crystal & space group & method & atomic volume [Å^3/atom] & lab value \\
\hline
triclinic Sn$_{7}$PdSr$_{16}$O$_{32}$ & P$\bar{1}$ & r2SCANh & 14.6 & - \\
rhombohedral NiTeO$_{3}$ & R$\bar{3}$ & r2SCAN+U & 15.2 & - \\
Sr2CuGa2As3 & P-6m2 & r2SCAN+rVV10 & 23.5 & - \\
orthorhombic LaCsF$_{4}$ & Pnma & r2SCAN & 18.1 & - \\
OsSiAsP & Pnma & r2SCAN & 16.4 & - \\
orthorhombic Pt$_{2}$Mo & Immm & r2SCAN & 15.1 & volume 15.06 Å³/atom (diffraction) \\
orthorhombic Ir$_{12}$Pa$_{4}$K$_{5}$Si$_{12}$ & Cmmm & r2SCAN+rVV10 & 23.2 & - \\
hexagonal In$_{3}$Au$_{2}$ & P6$_{3}$/mmc & r2SCAN & 23.2 & - \\